First-principles data

Ca(OH)2 [P-3m1] by rVV10 -> volume 10.8 Å^3/atom; vs measured: volume = 10.96 Å³/atom (diffraction)
rock salt CaTe [Fm3̄m] by HSE06 -> isotropic modulus of rigidity 25.5 GPa, isotropic modulus of elasticity E 62.9 GPa, effective isotropic Poisson ratio 0.232, elastic stiffness coefficient c11 87.8 GPa, elastic stiffness coefficient c12 14.8 GPa, elastic stiffness coefficient c13 14.8 GPa
zinc blende ZnS by r2SCAN0 -> ω_max(Γ) with LO-TO splitting 355 cm^-1, zone-center LO phonon frequency 355 cm^-1; vs measured: zone-centre LO phonon = 349 cm⁻¹ (zincblende, 300 K)
rock-salt LiCl [Fm-3m], on the r2SCAN structure by G0W0@PBE -> calculated bandgap 9.11 eV; vs measured: band gap = 9.5 eV (approximate, exciton absorption not clearly separated, optical absorption)
K2Sn2S5 [C2/c] by HSE06 -> calculated minimum direct energy gap 2.70 eV
AlOCl [Pmmn] by BLYP (remark: it relaxed far from the starting structure) -> volume 25.2 Å^3/atom; vs measured: volume = 16.71 Å³/atom (diffraction)
alpha-Co [P6₃/mmc] by PBEsol -> local spin moment on Co 1.64 μB; vs measured: ordered moment = 1.71 μB (powder, for Co)
NaVSi₂O₆ [C2/c] by PBE0 (remark: in its own antiferromagnetic order) -> net magnetic moment μ 0.00 μ_B/atom
Ba2CuTeO6 [C2/m] by revPBE (remark: it relaxed far from the starting structure) -> local spin moment on Cu 0.54 μB
Cs₂HgSn₃S₈ [P2₁2₁2₁] by PBE -> volume 34.9 Å^3/atom; vs measured: volume = 30.25 Å³/atom (293 K, diffraction)
zinc-blende AlAs [F-43m] by revTPSS -> elastic stiffness coefficient c33 108 GPa, elastic stiffness coefficient c44 54.0 GPa, elastic stiffness coefficient c66 54.0 GPa; vs measured: C44 = 59.4 GPa (cubic, 298 K)
PtSe₂ [P3̄m1] by r2SCAN+D4 (remark: without LO-TO splitting) -> highest Γ-point phonon frequency 229 cm^-1
fangite (Tl₃AsS₄) by revPBE+D3 (remark: D3 may have made this false) -> a-axis lattice constant 9.193 angstrom, cell parameter along the b axis 11.902 angstrom, cell parameter along the c axis 9.594 angstrom; vs measured: a = 8.894, b = 10.855, c = 9.079 Å (diffraction, on the paper's own axes)
CsCl-type TlBr [Pm-3m] by PBE+D3 (remark: D3 may have made this false) -> a-axis lattice constant 4.086 angstrom; vs measured: a = 3.978 Å (cubic)
Cr2AlC MAX phase [P63/mmc] by PBE -> volume 11.2 Å^3/atom
α-CoI₂ by B3LYP (remark: it relaxed far from the starting structure; in its own antiferromagnetic order) -> net magnetic moment μ 0.00 μ_B/atom
wurtzite BeO by r2SCAN+rVV10 -> longitudinal velocity of sound 12.2 km s⁻¹, transverse speed of sound 7.41 km s⁻¹, Debye temperature T_D 1284 K; vs measured: longitudinal speed of sound = 12.15 km/s (298 K), transverse speed of sound = 7.279 km/s (wurtzite, 298 K, Hill average from single-crystal constants, ultrasonic pulse), Debye temperature = 1200 K (approximate)
Y₃Sc₂Al₃O₁₂ [Ia3̄d] by SCAN -> a-axis lattice constant 12.316 angstrom; vs measured: a = 12.324 Å
BiTeI [P3m1] by PBE0 -> electronic dielectric constant 8.68; vs measured: electronic permittivity = 19 (in the basal plane)
SrCu₂O₂ [I4₁/amd], on the r2SCAN structure by r2SCANh -> calculated minimum direct energy gap 2.92 eV; vs measured: band gap = 3.2 eV (p-type)
Li₂EuGeS₄ [I4̄2m] by PBE -> local spin moment on Eu 6.80 μB
X2-Y2SiO5 [C2/c] by r2SCANh -> volume 13.3 Å^3/atom; vs measured: volume = 13.32 Å³/atom (diffraction)
monoclinic KClO₃ by r2SCAN -> ΔE_f -0.81 eV per atom; vs measured: formation enthalpy = -397.7 kJ/mol (298.15 K, National Bureau of Standards evaluation of thermochemical measurements)
L21 Co₂TiSn by r2SCAN+rVV10 -> local spin moment on Co 1.24 μB, local spin moment on Ti 0.22 μB; vs measured: ordered moment = 1.03 μB (for Co, Moment per Co)